## Ba4Rh2Ag5 intermetallic in P2/m
r2SCAN results
theoretical band gap: 0.0 eV

## Na2Cd(PO4)F in Pnma
HSE06 results
theoretical band gap: 5.0 eV

## strontium yttrium niobium oxide (Sr2YNbO6) in P2_1/c
GW (G0W0 from r²SCAN) results
theoretical band gap: 5.4 eV
expt.: band gap 3.9 eV (powder, diffuse reflectance)

## Hg3Te2IBr in C2/m
HSE06 results
theoretical band gap: 2.0 eV

## ZrP2Se6 in P4_2/m
HSE06 results
theoretical band gap: 1.7 eV

## Cs4AuSe in I41/amd
HSE06 results
theoretical band gap: 0.0 eV

## magnesium vanadium fluoride (MgVF5) in P2_1/c
HSE06 results
theoretical band gap: 3.7 eV

## Nb3SI3Br4 in P3m1
r²SCAN+rVV10 results
theoretical band gap: 0.9 eV